First-principles data

Crystal  Symmetry  System  Functional  Remark  top zone-centre optical mode [1/cm]  observed
Cd2PI  No. 160  -1.5% equibiaxial strain in (0001), other strain components zero  PET-OMat-S+D3(BJ) (machine-learned potential)  without LO-TO splitting  298  -
intermetallic TaNb  No. 166  -  PET-OMAD-S (machine-learned potential)  without LO-TO splitting  199  -
Ca2MgH4Bi2O10  P-1  -  MACE-MPA-0 (machine-learned potential)  without LO-TO splitting  2957  -
anatase TiO2  No. 141  biaxially strained by -3% in the (110) plane  RPBE  without LO-TO splitting  610  unstrained TiO2 (anatase, I41/amd): highest zone-centre phonon 639 cm⁻¹ (powder, Raman)
PtPdSi (platinum palladium silicide)  No. 216  -  PW91  without LO-TO splitting  308  -
LiBiO3 (lithium bismuth oxide)  No. 167  -  PBEsol  without LO-TO splitting  577  -
Na2MnF6  Fm-3m  -  PBEsol  without LO-TO splitting  643  -
SnSiO4  No. 65  under uniaxial strain of -0.5% in the [001] direction  PBE  without LO-TO splitting  802  -